[PET-OMAD-S (machine-learned potential)] Cd₂SSe (#166): volume = 21.0 Å³ per atom
[DFT (r2SCAN)] rock-salt ClLi (#225), +2% biaxial strain in the (110) plane: volume = 17.2 Å³ per atom [experiment: unstrained ClLi (Fm-3m): volume = 17.00 Å³/atom (diffraction)]